Simulation summary

Fe(IO3)3 in P63 by DFT-HSE06 -> calculated direct band gap 3.81 eV, calculated fundamental gap including spin–orbit effects 3.73 eV; vs lab value: band gap 2.1 eV (powder, optical absorption)
Ti6CSe2 in C2/m, monoclinic by DFT-r2SCAN (remark: metallic, and in good metals electrons carry most of the heat) -> K/G 2.01, longitudinal wave speed cL 6.56 km/s, shear-wave speed cs 3.59 km/s, average speed of sound 4.00 km/s, Debye temperature (ΘD) 485 K, κph,min 1.3 W m-1 K-1
BiBa6Se2Br3 in C2/m, monoclinic by r2SCAN+rVV10 -> Ba 5d partial density of states at the Fermi level per eV per Ba atom 0.63, Bi 6s partial density of states at the Fermi level per eV per Bi atom 0.006, Bi 6p partial density of states at the Fermi level per eV per Bi atom 0.061, Se 4p partial density of states at the Fermi level per eV per Se atom 0.028, Br 4p partial density of states at the Fermi level per eV per Br atom 0.029
LuScNi4 intermetallic in F-43m, cubic by DFT-r2SCAN -> imaginary part of the interband dielectric function at 0.5 eV 81, imaginary part of the interband dielectric function at 0.75 eV 83, imaginary part of the interband dielectric function at 1 eV 38, imaginary part of the interband dielectric function at 1.25 eV 33, imaginary part of the interband dielectric function at 1.5 eV 38, imaginary part of the interband dielectric function at 2 eV 24
TaCo5 intermetallic in Cmmm, orthorhombic by DFT-r2SCAN -> real part of the dielectric function at 633 nm 6.5, imaginary part of the relative permittivity at 633 nm 33
FeCo3 in Immm by DFT-r2SCAN -> Js 2.24 T, spin polarisation at the Fermi level -62 %
C12H16F4O4 in P-1 by r2SCAN+rVV10 -> average Bader volume of C 6.7 Å³, average Bader volume of H 5.8 Å³, average Bader volume of O 15.6 Å³, average Bader volume of F 15.1 Å³
TaMn2 intermetallic in Fd-3m, cubic by DFT-r2SCAN -> intraband plasma frequency 2.41 eV, square root of the mean-square Fermi velocity 1.90 ×10⁵ m/s, interconnect figure of merit ρλ 16.7 ×10⁻¹⁶ Ω m²
NiGa4 in Im-3m by DFT-r2SCAN -> intraband plasma frequency 8.27 eV, square root of the mean-square Fermi velocity 10.1 ×10⁵ m/s, interconnect figure of merit ρλ 7.51 ×10⁻¹⁶ Ω m²
ThYbSi2O7 in C2, monoclinic by DFT-r2SCAN -> average Bader volume of Yb 15.3 Å³, average Bader volume of Th 19.1 Å³, average Bader volume of Si 2.8 Å³, average Bader volume of O 16.1 Å³
RuSe2 in Pnnm by DFT-r2SCAN -> nearest-neighbour bond length d(Ru–Se) 2.46 Å
actinium magnesium mercury hydride (AcMgHgH) in P4/nmm, tetragonal by DFT-r2SCAN -> average Bader volume of Ac 26.7 Å³, average Bader volume of Mg 9.5 Å³, average Bader volume of Hg 44.3 Å³, average Bader volume of H 10.0 Å³